DFT results

At the DFT-r2SCAN level, NaCl-type BaO shows a percentage of the positive CTE contribution offset by negative-Grüneisen modes at 300 K (r2SCAN) of 0.00 %, a direction-averaged CLTE at 300 K (full QHA with r2SCAN) of 16.7 ppm/K and a thermal pressure slope ΔP_th/ΔT from 300 to 1000 K (r2SCAN) of 3.51 MPa/K. Experimentally, BaO (Fm-3m) has a linear thermal expansion coefficient of 12.8 10⁻⁶/K (NaCl type, mean coefficient on heating, labelled alpha-1000).

At the Boltzmann equation in r²SCAN level, AlSb shows a proportion of κ_L due to wave-like phonon tunnelling at 300 K (Boltzmann equation, r2SCAN) of 0.41 %, a lattice thermal conductivity anisotropy ratio κ_max/κ_min at 300 K (BTE, r2SCAN) of 1.00, a lattice thermal conductivity along the least conductive direction at 300 K (BTE, r2SCAN) of 61.38 W/(m·K), a mean relative phonon linewidth at 300 K (BTE, r2SCAN) of 0.17 % and a r2SCAN direction-averaged lattice thermal conductivity κ_L at 300 K of 61.38 W/(m·K). As measured, it has a thermal conductivity of 60 W/(m K) (sphalerite, 300 K).

At the DFT-r2SCAN level, hexagonal Mg3Cd in P6_3/mmc shows an E_f of -0.08 eV atom⁻¹. In the lab, it shows a formation enthalpy of -22.6 kJ/mol for Mg3Cd (298 K).

According to r²SCAN+rVV10, orthorhombic In4Te3(010) surface in Pnnm has a surface formation energy of 0.37 J m-2.

At the DFT-r2SCAN level, Sc2S3 in Fddd shows a crystal density of 2.89 g/cm³, a formation energy ΔE_cp relative to the most competing phases of -126 meV atom⁻¹ and an energy of cohesion of 5.58 eV atom⁻¹. Measurements on it find a density of 2.96 g/cm³ (orthorhombic, powder, x-ray diffraction) and a cohesive energy of 5.71 eV per atom (heats of formation).

At the an optimally tuned hybrid (PBE-based, with a spin-orbit correction) level, HgCd2SeS2 in Cmc21 shows an offset of the lowest direct gap above the band gap, calculated with the optimally tuned hybrid of 0.00 eV.

At the DFT-PBEsol level, CuHg3Se4 in I-42m shows a magnetization M of 0.00 μ_B/atom.

At the r²SCAN+rVV10 level, La3Ni4 in Cmcm shows a magnetization M of 0.00 μ_B/atom.

According to DFT-r2SCAN, LaSc4Te6 in Cmcm has a crystal density of 5.78 g/cm³, a formation energy ΔE_cp relative to the most competing phases of 43 meV atom⁻¹, an energy of cohesion of 4.53 eV atom⁻¹ and a DOS(E_F) of 0.52 per eV per atom.

According to DFT-r2SCAN, rhombohedral Zr3Co8Ga(01-12) surface in R3m has a surface formation energy of 2.29 J m-2.

At the DFT-HSE06 level, trigonal MgZnO2 in P3m1 shows a theoretical smallest direct band-gap energy E_g,dir of 3.54 eV. In the lab, MgZnO2 (alloy, P63mc) shows a band gap of 4.5 eV (film).

At the DFT-HSE06 level, Bi2TiO5 in Cmc21 shows a theoretical smallest direct band-gap energy E_g,dir of 3.90 eV, a theoretical band gap in the presence of spin-orbit coupling of 3.60 eV, a crystal density of 7.07 g/cm³ and a formation energy ΔE_cp relative to the most competing phases of -8 meV atom⁻¹.

According to Meep, on r²SCAN, hexagonal RuBe2 in P6_3/mmc has a dense L/S contrast of the mask of 94.9 % and a two-pitch best-focus delta of the mask of 9.6 nm.

According to r²SCAN+rVV10, tetragonal AcIr2In2(101) surface in I4/mmm has a surface formation energy of 1.40 J m-2.

According to G0W0 with spin-orbit coupling, monoclinic Ca4Nb2O9 in P2_1/c has a theoretical band gap E_g of 5.56 eV.

According to DFT-HSE06, hexagonal Ga(IO3)3 in P6_3 has a theoretical band gap E_g of 4.91 eV. Measurements on it find a band gap of 3.94 eV (powder, optical measurement).

At the DFT-r2SCAN level, orthorhombic TaW in Imma shows a spectral bandwidth of optical hyperbolicity of 0.00 eV, a metric chroma (C*) of 2, a CIE 1976 lightness (L*) of 78, a CIELAB a* of 1, a CIE 1976 colour parameter b* of 2 and a smallest principal plasma frequency ħω_p of 5.73 eV.

According to Boltzmann equation in r²SCAN+U, tetragonal ZrWO4 in I4_1/amd (remark: without scattering by spins) has a lattice thermal conductivity anisotropy κ_max/κ_min at 300 K (r2SCAN+U) of 1.02, a lattice thermal conductivity along the least conductive direction at 300 K (r2SCAN+U) of 14.37 W/(m·K) and a Tr(κ_ph)/3 at 300 K from the phonon Boltzmann equation at the r2SCAN+U level of 14.48 W/(m·K).

According to r²SCAN, harmonic, orthorhombic GaVO4 in Cmcm (element: Ga) has a r2SCAN frequency of the lowest optical mode at Γ (negative values denote imaginary frequencies) of 158 cm-1, a r2SCAN wavenumber of the highest optical mode at Γ excluding the non-analytical term of 963 cm-1, a DFT (r2SCAN) frequency of the lowest-lying period-doubling lattice mode (imaginary taken as negative) of 90 cm-1, a wavenumber of the largest imaginary mode at the r²SCAN level (written as negative, 0 if absent) of 0 cm-1, a highest r2SCAN phonon frequency of 1032 cm-1 and a centre of gravity of the r²SCAN vibrational density of states of 418 cm-1.

At the DFT-r2SCAN level, ZrSi2-type HfGe2 shows a majority-minus-minority spin polarisation of the current of 0.00 %, a lowest Drude plasma frequency in any crystal direction of 2.46 eV, a highest Drude plasma frequency along any direction of 4.44 eV, a resistivity–mean free path product of 22.7 10⁻¹⁶ Ω m², a ρ_0λ along the optimal transport axis of 16.7 10⁻¹⁶ Ω m² and a (ρλ)_max (worst axis) of 45.4 10⁻¹⁶ Ω m².

At the r²SCAN+U level, monoclinic Ce3VO6 in P2_1/c shows a crystal density of 6.68 g/cm³, a formation energy ΔE_cp relative to the most competing phases of 123 meV atom⁻¹ and a DOS(E_F) of 0.73 per eV per atom.

According to Boltzmann equation in the hybrid HSE06, with Os's mass set to 55.8, tetragonal OsAl3 in P4_2/mnm (temperature: 300, mass of: Os, mass: 55.8) has a direction-averaged lattice thermal conductivity κ_lat at 300 K from the HSE06 phonon BTE with one element's atomic mass altered of 11.40 W/(m·K), a lattice thermal conductivity along the most conductive direction at 300 K from the Boltzmann transport equation (HSE06, atomic mass of one element changed) of 12.11 W/(m·K), a smallest principal value of the HSE06 BTE lattice thermal conductivity tensor at 300 K with the mass of one element artificially altered of 9.98 W/(m·K), a HSE06 BTE anisotropy factor of κ_lat (max/min over directions) at T = 300 K with the mass of one atomic species changed of 1.21, an isotopically pure κ_lat at 300 K (orientational average, phonon BTE, HSE06, mass substitution on one element) of 11.42 W/(m·K) and a mean relative phonon linewidth at 300 K (BTE, HSE06, one element's mass changed) of 0.97 %.

According to DFT-r2SCAN, orthorhombic Ba2IrO3 in Immm has a magnetization M of 0.00 μ_B/atom.

At the DFT-r2SCAN level, orthorhombic Ti4CN in Imma shows a majority-minus-minority spin polarisation of the current of 34 %, a lowest Drude plasma frequency in any crystal direction of 2.74 eV, a highest Drude plasma frequency along any direction of 2.82 eV, a resistivity–mean free path product of 19.2 10⁻¹⁶ Ω m², a ρ_0λ along the optimal transport axis of 18.9 10⁻¹⁶ Ω m² and a (ρλ)_max (worst axis) of 19.8 10⁻¹⁶ Ω m².